First-principles data

Calculations on AuIn$_3$P$_2$Te$_2$ (space group P-4m2, #115) with PET-MAD-S 1.6+D3(BJ) (machine-learned potential) yield a volume of 28.8 Å³/atom.

With r2SCAN meta-GGA, we obtain for Zr$_2$Si (space group P6$_3$/mmc, #194) a volume of 18.9 Å³/atom. In the lab, Zr2Si (I4/mcm) shows a volume of 19.29 Å³/atom (diffraction).

Calculations on Mg$_3$TiRh$_4$ (space group P4/mmm, #123) ([001] axis strained uniaxially by +1.2%) with LAK yield a density of states within about 0.2 eV of the Fermi level of 0.347 states/eV per atom.

With HSE06 hybrid DFT, we obtain for TaNb$_2$Mo$_8$ (space group C2/m, #12) (+2% (001) biaxial strain) a volume of 16.3 Å³/atom.

With EAM (force field), we obtain for Ti$_2$FeNi$_9$ (space group P4/mmm, #123) (remark: without LO-TO splitting) a highest zone-center phonon frequency of 338 cm-1.

With DFT-LDA, we obtain for Bi$_2$FeScO$_6$ (space group P4/mmm, #123) (same cell size and shape as Bi$_2$FeAlO$_6$) a calculated band gap of 0.00 eV.

Calculations on AgGaP$_2$Se$_6$ (space group P-31c, #163) with r2SCAN+D3(BJ) yield a volume of 23.4 Å³/atom. Experimentally, AgGaP2Se6 (P-31c) has a volume of 23.44 Å³/atom (diffraction).

Calculations on β-Bi$_2$O$_3$ (-1% (001) biaxial strain) with SCAN yield a mean electron effective mass of 0.31 m_e.